DFT results

Crystal; Space group; Case; Theory; Remark; Result; experimental value
hexagonal La2O3; P-3m1; -; GW (G0W0@PBE); -; calculated direct gap Eg,dir 5.504 eV; La2O3 (C-form, Ia-3): optical gap = 5.6 eV (film, onset of strong absorption, UV absorption edge)
monoclinic ZrO2; P21/c; -1.6% biaxial strain in the (100) plane; PET-MAD-S 1.6 (machine-learned potential); -; mean atomic volume 11.6 A^3/atom; unstrained ZrO2 (P21/c): volume = 11.88 Å³/atom (diffraction)
CoSb₃Ti₅; P6₃/mcm, #193; -; DFT (PBE); -; magnetization M 0.00 μ_B/atom; -
Al4N3Sb; P3m1; -; DFT-LDA; doubtful: the cells may differ in a second way, such as a distortion that only some of them made, so their differences needn't come from the stated change; near-Fermi-level density of states (DOS, window half-width ≈ 0.4 eV) 0.119 states/eV per atom; -
Al₂Ni; I4/mmm, #139; -; DFT (PBE); -; bulk elastic modulus 124 GPa; -
Mn₂Pd₅Pt; P4/mmm, #123; +1.6% biaxial strain in the (110) plane; PET-OMat-S (machine-learned potential); -; "strain energy Es 5.863 meV per atom; ⟨σ∥⟩ (tension positive) 3.870 GPa"; -
β-SrSi2; I41/amd; -1.2% uniaxial strain along [001]; DFT (PBE); -; mean atomic volume 22.7 A^3/atom; unstrained SrSi2 (I41/amd): volume = 22.63 Å³/atom (diffraction)
spinel N₄Sn₃; Fd3̄m, #227; -; PET-OMAD-S (machine-learned potential); -; enthalpy of formation 0.04 eV/atom; -
cubic perovskite CsF₃Sn; -; -; DFT (PBE); -; calculated direct gap Eg,dir 1.754 eV; -
ordered Ga₀.₅Al₀.₅N; I4₁/amd, #141; -; MACE-MPA-0 (machine-learned potential); -; energy difference ΔE with respect to the P2/m phase -5.02 meV per atom; -
AlAsGaP; Cm, #8; +3% uniaxial strain along [100]; DFT-LDA; -; reciprocal of the direction-averaged inverse hole effective mass 0.206 m_0; -
Zn3STe2; I-4m2; -; DFT (PBE); -; bulk elastic modulus 50 GPa; -
ordered Ge₀.₂₅Sn₀.₇₅; P4̄m2, #115; -; DFT (PBE); -; enthalpy of formation 0.03 eV/atom; -
rock-salt LaS; Fm-3m; at 4.5 GPa; DFT (PBE); -; "near-Fermi-level density of states (DOS, window half-width ≈ 0.2 eV) 0.450 states/eV per atom; mean carrier speed at the Fermi energy 8.789 10⁵ m/s"; -
Ga₅InN₆; P3m1, #156; -1% biaxial strain in the (0001) plane; r2SCAN meta-GGA; -; "unit-cell parameter a 3.205 Å; c-axis lattice parameter 15.99 Å; density 6.389 g/cm^3; nearest-neighbor distance averaged over all atoms 1.953 Å; shortest bond length from N to its first coordination sphere 1.919 Å; distance from nitrogen to the furthest atom in its first coordination sphere 2.173 Å"; -
GeSi₂; P3̄m1, #164; -2% biaxial strain in the (0001) plane; DFT (PBEsol); doubtful: the gap is so narrow that the bands may be inverted; effective mass of electrons 0.28 m_0; -
wurtzite CdTe; P63mc; -; PBE+SOC; -; mean atomic volume 36.3 A^3/atom; CdTe (F-43m): volume = 34.01 Å³/atom (diffraction)
CdHgS2; P3m1; +0.8% biaxial strain in the (10-10) plane; DFT (PBEsol); -; lowest zone-center optical phonon frequency (negative if imaginary) 32.99 cm-1; -
InAlPBr; P4mm; -; PET-OMat-S (machine-learned potential); doubtful: it includes the strain energy of another functional's geometry; enthalpy of formation -0.23 eV/atom; -
AlO₆ScY₂; P6̄m2, #187; at 6 GPa; DFT (PBEsol); -; "lowest zone-center optical phonon frequency (negative if imaginary) 103.3 cm-1; ⟨ε∞⟩ 4.087; directionally averaged long-wavelength refractive index 2.022; refractive index difference ne − no -0.021"; -
ordered AlTe₀.₅Se₀.₅; -; 2D form; PBE+D3(BJ); doubtful; electron affinity χ 3.61 eV; -
vacancy-ordered double perovskite Cl₆Cs₂Sn; -; -; DFT (PBEsol); -; "density 3.579 g/cm^3; nearest-neighbor distance averaged over all atoms 2.720 Å; unit-cell parameter a 10.35 Å; avg. NN distance at the Sn site (6 neighbors) 2.451 Å"; a = 10.355 Å (powder, diffraction)
Li₂O₃V; Cc, #9; spins ferromagnetic; DFT (PBE); -; "unit-cell parameter a 5.197 Å; cell parameter along the b axis 8.494 Å; c-axis lattice parameter 5.023 Å; density 3.676 g/cm^3; nearest-neighbor distance averaged over all atoms 1.966 Å; cell angle beta (conventional cell) 113.2 deg"; -
KLiO₆Ta₂; R3, #146; -; DFT (PBE); -; calculated band gap Eg 2.81 eV; -
AgCu2Sn; Fm-3m; +3% biaxial strain in the (111) plane; DFT (PBE); -; mean atomic volume 16.9 A^3/atom; -
BaF₄Pb; P4/nmm, #129; -; HSE06@PBE; -; calculated direct gap Eg,dir 5.178 eV; -
BaCClNTe; P2₁/m, #11; +1.2% biaxial strain in the (100) plane; DFT (PBE); -; mean atomic volume 28.9 A^3/atom; -
wurtzite GaN; P63mc; +0.75% biaxial strain in the (0001) plane; r2SCAN+D3(BJ)-ATM; -; mean atomic volume 11.4 A^3/atom; unstrained GaN (P63mc): volume = 11.52 Å³/atom (diffraction)
rock-salt AlN; -; -; SevenNet-l3i5 (machine-learned potential); -; "vL (polycrystal) 11.14 km s⁻¹; polycrystalline transverse sound velocity 6.587 km s⁻¹; θD from the mean sound velocity 1069 K"; AlN (P63mc): longitudinal speed of sound = 10400 m/s (single crystal, thickness extensional mode), transverse speed of sound = 6.4 km/s (from the single-crystal elastic constants), Debye temperature = 1150 K (298 K)
hexagonal GaP; -; -; PBE+D4; -; reciprocal of the direction-averaged inverse hole effective mass 0.266 m_0; GaP (zincblende, F-43m): hole mass = 0.5 m_e (300 K)
Sb₂Se₂Te; -; 2D form, -1.5% biaxial strain in its plane; DFT (PBE); -; "strain energy Es 4.080 meV per atom; mean in-plane stress (σxx + σyy)/2 (negative in compression) -1.351 N/m"; -
C₅Ge₅Si₆; Cm, #8; at 8 GPa; r2SCAN meta-GGA; -; near-Fermi-level density of states (DOS, window half-width ≈ 0.4 eV) 0.119 states/eV per atom; -